When SmMoO4Cl (C2/m) is calculated with r2SCAN meta-GGA (remark: 4f moments left out), the net magnetic moment is 0.00 μB per atom.
When Sc5SiSe4 (I4/m) is calculated with r2SCAN meta-GGA, the mean ε2 of the transitions between bands from 800 to 2500 nm is 6.5, the mean absorption of a small sphere in water from 700 to 1350 nm is 17.8 μm² per μm³ and the mean absorption of a small sphere in water from 400 to 700 nm is 15.8 μm² per μm³.
We ran r2SCAN meta-GGA on a (311)-oriented NaCl-type ThN surface and found that its surface energy is 1.54 J/m².
When monoclinic As2 Cu3 Na1 (C2/m) is calculated with phonons alone in r²SCAN, at 300 K, the mean free path of electrons at 300 K in r2SCAN, with any correction for spin-orbit coupling is 9.0 nm and the phonon-limited resistivity at 300 K in r2SCAN, with any correction for spin-orbit coupling is 25.34 μΩ cm.
When a (210)-oriented tetragonal Be1 Hg4 S5 surface (I-4) is calculated with r²SCAN+rVV10 (remark: perhaps lowered by a distortion), the surface energy is 0.42 J/m².
We ran r²SCAN+rVV10 on orthorhombic Li1 Sn2 Te3 (Immm) and found that its volume is 28.8 Å³ per atom.
When monoclinic As1 Ge1 Mo1 (C2/m) is calculated with r2SCAN meta-GGA, the volume is 16.9 Å³ per atom.
When triclinic Mo1 O24 Sb14 (P1) is calculated with r²SCANh, of the electrons alone, at long wavelengths, the birefringence is 0.056 and the refractive index is 1.967.
We ran r2SCAN meta-GGA on orthorhombic Mo2NiB2 and found that its shear modulus is 196 GPa and its Young's modulus is 486 GPa.
When orthorhombic Sm2 Te3 (Pnma) is calculated with Boltzmann equation in the hybrid HSE06 (remark: k-mesh untested), the ratio of the lattice thermal conductivity in HSE06 at 300 K in the best direction to that in the worst is 1.64, the lattice thermal conductivity in HSE06 at 300 K in the worst direction is 1.35 W/(m K) and the mean lattice thermal conductivity at 300 K by the Boltzmann equation in HSE06 is 1.70 W/(m K).
We ran G0W0 from PBEsol on Y4As3S (I4/mmm) (start: PBEsol) and found that its lifetime of electrons at 2 eV by G0W0 from PBEsol is 8.0 fs, its inelastic mean free path of electrons at 2 eV by G0W0 from PBEsol is 5.2 nm, its lifetime of holes at 2 eV by G0W0 from PBEsol is 14.4 fs, its inelastic mean free path of holes at 2 eV by G0W0 from PBEsol is 5.6 nm and its inelastic mean free path of electrons at 5 eV by G0W0 from PBEsol is 1.2 nm.
When orthorhombic La3 Sn4 (Cmcm) is calculated with r2SCAN meta-GGA, the net magnetic moment is 0.00 μB per atom.
We ran r2SCAN meta-GGA on tetragonal Ga1 Ni1 Ta4 (I422) and found that its shear modulus is 90 GPa and its Young's modulus is 236 GPa.
When La3HgO (Imma) is calculated with r²SCAN+rVV10, the density is 8.26 g/cm³, the energy above competing phases is -7 meV/atom, the cohesive energy is 4.76 eV/atom and the states at Fermi level is 0.52 per eV per atom.
We ran r²SCAN+rVV10 on a (110)-oriented tetragonal Ag1 In1 Mg2 Te4 surface (I-42m) and found that its surface energy is 0.43 J/m².
We ran r2SCAN meta-GGA on Sc3TaRu4 (I4/mmm) and found that its density is 9.31 g/cm³, its energy above competing phases is -2 meV/atom, its cohesive energy is 6.31 eV/atom and its states at Fermi level is 0.42 per eV per atom.
We ran Meep, on r²SCAN with the gap of HSE06 on rhombohedral Ga2 O6 Sr3 (R3) and found that its wire-grid extinction ratio at 193 nm is 7.2 dB and its wire-grid transmittance at 193 nm is 64 %.
When trigonal Ba1 Mg1 O8 Si2 Sr2 (P-3m1) is calculated with r²SCAN with the gap of HSE06, with independent particles, the film's extinction coefficient k at 365 nm is 0.00 and the film's refractive index n at 365 nm is 1.79.
We ran r2SCAN meta-GGA on Nb6GeC3 (P21/m) and found that its volume is 14.3 Å³ per atom.
We ran r2SCAN meta-GGA on Gd3AlO6 (Cmc21) and found that its shear modulus is 65 GPa and its Young's modulus is 170 GPa.
We ran r2SCAN meta-GGA on hexagonal Bi3 Sn3 Zr10 (P-62m) and found that its width of the hyperbolic range of photon energy is 0.00 eV, its chroma C* is 6, its lightness L* is 75.8, its redness a* is -3, its yellowness b* is 5 and its least plasma energy over polarisations is 1.33 eV.
We ran phonons alone in r²SCAN, at 300 K on TiV2C2 (Immm) and found that its mean free path of electrons at 300 K in r2SCAN, with any correction for spin-orbit coupling is 9.8 nm and its phonon-limited resistivity at 300 K is 17.01 μΩ cm.
We ran r2SCAN meta-GGA on TaW3 (Fm-3m) and found that its spin polarisation of the current, negative for the minority spin is 0.00 %, its lowest plasma frequency of any direction is 6.94 eV, its highest plasma frequency of any direction is 6.94 eV, its resistivity times mean free path is 9.8 10⁻¹⁶ Ω m², its resistivity times mean free path, along the best axis is 9.8 10⁻¹⁶ Ω m² and its resistivity times mean free path, along the worst axis is 9.8 10⁻¹⁶ Ω m².
When orthorhombic Cd1 Cs1 Pr1 Te3 (Cmcm) is calculated with HSE06 hybrid DFT, the volume is 40.6 Å³ per atom. When it is measured, the volume is 38.59 Å³/atom (293 K, diffraction).